Computed values

## RbIBrCl [Pnma]
HSE06 results
calculated VBM–CBM gap: 3.18 eV

## V14RuAs [Pm-3m, No. 221]
r²SCAN results
calculated VBM–CBM gap: 0.00 eV

## KRu2Ge2 [Fddd, No. 70]
r²SCAN results
calculated VBM–CBM gap: 0.00 eV

## Sr3SnS4 [R3m, No. 160]
DD-RSH-CAM with spin-orbit coupling results
calculated VBM–CBM gap: 1.76 eV

## hexagonal cadmium(II) telluride
DD-RSH-CAM with spin-orbit coupling results
calculated VBM–CBM gap: 1.73 eV
measured: CdTe (P63mc): band gap 1.47 eV (film, UV-Vis absorption)

## Cs2TeI4 [P4/mmm, No. 123], start: r²SCAN
GW (G0W0@r²SCAN) results
calculated VBM–CBM gap: 2.86 eV

## BaThO3 [P4/mbm]
HSE06 results
calculated VBM–CBM gap: 5.05 eV

## K2LiTlF6 [Fm-3m, No. 225]
r²SCAN results
calculated VBM–CBM gap: 4.27 eV